First-principles data

W₂Cr (I4/mmm); DFT (r2SCAN); lattice constant a 3.073 Å; lattice constant c 9.193 Å; density 16.05 g/cm³; mean distance to the nearest neighbour 2.633 Å; shortest distance between two atoms 2.633 Å
RuIr₃ (Pm3̄m); DFT (r2SCAN); lattice constant a 3.828 Å; density 20.07 g/cm³; mean distance to the nearest neighbour 2.707 Å; shortest distance between two atoms 2.707 Å
NaAlSi (P4/nmm); DFT (r2SCAN); lattice constant a 4.107 Å; lattice constant c 7.310 Å; density 2.102 g/cm³; mean distance to the nearest neighbour 2.742 Å; shortest distance between two atoms 2.557 Å; vs measured: a = 4.122, c = 7.363 Å (anti-PbFCl type, single crystal, single-crystal XRD)
CoTeS₂ (R3̄m); DFT (r2SCAN); lattice constant a 3.421 Å; lattice constant c 22.70 Å
SrPdZnGa (R3m), Hf substituting for Sr, 1 in 8; DFT (r2SCAN); lattice constant a 4.367 Å; lattice constant c 15.96 Å; mean distance from the doped site to its 11 nearest neighbours 3.099 Å; change in volume per atom -3.538 %
BeSb2 (C2/c), Se substituting for Sb (site 2 of 5), 1 in 32; DFT (r2SCAN); lattice constant a 11.90 Å; lattice constant b 11.89 Å; lattice constant c 9.325 Å; mean distance from the doped site to its 2 nearest neighbours 2.310 Å; change in volume per atom -0.638 %
MgCd₃Hg₂Te₆ (P1), antimony on the tellurium site (site 1 of 6), substituted fraction x = 1/12; DFT (r2SCAN); lattice constant a 4.609 Å; lattice constant b 8.052 Å; lattice constant c 12.21 Å; mean distance from the doped site to its 4 nearest neighbours 2.769 Å; change in volume per atom -0.294 %
tantalum disilicide (TaSi₂) (P3₂12), chromium on the silicon site, substituted fraction x = 1/18; DFT (r2SCAN); lattice constant a 4.779 Å; lattice constant c 6.610 Å; mean distance from the doped site to its 14 nearest neighbours 2.845 Å; change in volume per atom 0.855 %
Hf₃Mn₂Ag (P4/mmm), zinc on the silver site, substituted fraction x = 1/4; DFT (r2SCAN); lattice constant a 3.167 Å; lattice constant c 10.04 Å; mean distance from the doped site to its 14 nearest neighbours 3.085 Å; change in volume per atom -0.776 %
ScInGe₂O₇ (C2); DFT (r2SCAN); lattice constant a 6.658 Å; lattice constant b 8.752 Å; lattice constant c 4.924 Å
Co₅Ni₂Ge₄ (P3m1), platinum on the cobalt site (next to 7 Co, 6 Ge and 1 Ni), substituted fraction x = 1/15; DFT (r2SCAN); lattice constant a 3.969 Å; lattice constant c 9.919 Å; mean distance from the doped site to its 14 nearest neighbours 2.658 Å; change in volume per atom 0.813 %
ZnSiN2 (I-42d); DFT (r2SCAN); lattice constant a 4.440 Å; lattice constant c 8.299 Å
sellaite (magnesium fluoride), calcium on the magnesium site, substituted fraction x = 1/8; hybrid DFT (HSE06); lattice constant a 4.722 Å; lattice constant c 3.115 Å; mean distance from the doped site to its 6 nearest neighbours 2.199 Å; change in volume per atom 5.562 %
Y₈Ag₂Ga (C2/m); DFT (r2SCAN); lattice constant a 17.94 Å; lattice constant b 5.205 Å; lattice constant c 6.932 Å; density 5.375 g/cm³; mean distance to the nearest neighbour 2.928 Å; β of the conventional cell 107.9 °
dicobalt phosphide (Co₂P) (Cm); DFT (r2SCAN); lattice constant a 8.852 Å; lattice constant b 9.832 Å; lattice constant c 6.640 Å
Zr₃Nb₃C₂N₄ (P4mm), tantalum on the niobium site (site 1 of 3), substituted fraction x = 1/12; DFT (r2SCAN); lattice constant a 3.196 Å; lattice constant c 13.62 Å; mean distance from the doped site to its 6 nearest neighbours 2.209 Å; change in volume per atom -0.059 %
AuCu3-type uranium trialuminide; DFT (PBEsol); lattice constant a 4.225 Å; vs measured: a = 4.265 Å (AuCu3 type, 298 K, vapor-phase reaction product)
thallium tin trichloride (TlSnCl₃) (P1̄), gallium on the tin site, substituted fraction x = 1/6; rVV10; lattice constant a 4.198 Å; lattice constant b 8.330 Å; lattice constant c 8.650 Å; mean distance from the doped site to its 5 nearest neighbours 2.618 Å; change in volume per atom -1.278 %
TaNi2Al3 (P4/mmm); DFT (r2SCAN); lattice constant a 2.862 Å; lattice constant c 9.734 Å; density 7.899 g/cm³; mean distance to the nearest neighbour 2.534 Å; shortest distance between two atoms 2.466 Å
YSc₂GaN₄ (Pm); hybrid DFT (HSE06); lattice constant a 4.828 Å; lattice constant b 3.586 Å; lattice constant c 6.404 Å
Pd12In3Sb (P4/mmm); DFT (r2SCAN); lattice constant a 3.996 Å; lattice constant c 16.07 Å
As2Se3 (C2/m); r2SCAN+rVV10; lattice constant a 13.67 Å; lattice constant b 3.735 Å; lattice constant c 9.493 Å; β of the conventional cell 94.80 °; vs measured: a = 13.37, b = 3.73, c = 9.31 Å (powder, diffraction, on the paper's own axes)
In6NPSb4 (Pmm2), Sn substituting for Sb (site 1 of 2), 1 in 8; DFT (r2SCAN); lattice constant a 4.274 Å; lattice constant b 13.27 Å; lattice constant c 6.214 Å; mean distance from the doped site to its 4 nearest neighbours 2.794 Å; change in volume per atom -0.343 %
YZn₁₂ (C2/m), gallium on the zinc site (site 3 of 3), substituted fraction x = 1/24; DFT (r2SCAN); lattice constant a 10.14 Å; lattice constant b 8.753 Å; lattice constant c 5.165 Å; mean distance from the doped site to its 10 nearest neighbours 2.721 Å; change in volume per atom 0.667 %
Ga3AlAs2Sb2 (C2); DFT (r2SCAN); lattice constant a 13.18 Å; lattice constant b 5.913 Å; lattice constant c 5.911 Å
ordered Zr₀.₅Ti₀.₅Se₂ (P2/m), lithium on the titanium site, substituted fraction x = 1/4; r2SCAN+D3(BJ); lattice constant a 5.966 Å; lattice constant b 3.703 Å; lattice constant c 6.359 Å; mean distance from the doped site to its 6 nearest neighbours 2.708 Å; change in volume per atom -1.084 %
TiCo4Au (F-43m), Pt substituting for Au, 1 in 4; DFT (r2SCAN) (remark: doubtful); lattice constant a 6.712 Å; mean distance from the doped site to its 16 nearest neighbours 2.792 Å; change in volume per atom -0.754 %
MgLaCuGa₂ (I4̄m2); DFT (r2SCAN); lattice constant a 4.312 Å; lattice constant c 10.99 Å
ZrNb₂Mo₂ (Cmcm); DFT (r2SCAN); lattice constant a 3.275 Å; lattice constant b 22.88 Å; lattice constant c 4.737 Å; density 8.775 g/cm³; mean distance to the nearest neighbour 2.728 Å; shortest distance between two atoms 2.699 Å
gallium diiodide (GaI₂) (Cm), bromine on the iodine site (site 3 of 3), substituted fraction x = 1/16; r2SCAN+rVV10; lattice constant a 8.251 Å; lattice constant b 10.26 Å; lattice constant c 6.966 Å; mean distance from the doped site to its nearest neighbour 2.368 Å; change in volume per atom -1.547 %
Zr₆BI₁₂ (R3̄), lead on the zirconium site, substituted fraction x = 1/12; DFT (r2SCAN); lattice constant a 15.09 Å; lattice constant c 10.35 Å; mean distance from the doped site to its nearest neighbour 2.438 Å; change in volume per atom 3.979 %
Fe₄Co₃Pd (I4/mmm), nickel on the cobalt site (next to 4 Co and 8 Fe), substituted fraction x = 1/12; DFT (PBEsol); lattice constant a 3.801 Å; lattice constant c 12.82 Å; mean distance from the doped site to its 12 nearest neighbours 2.509 Å; change in volume per atom -0.103 %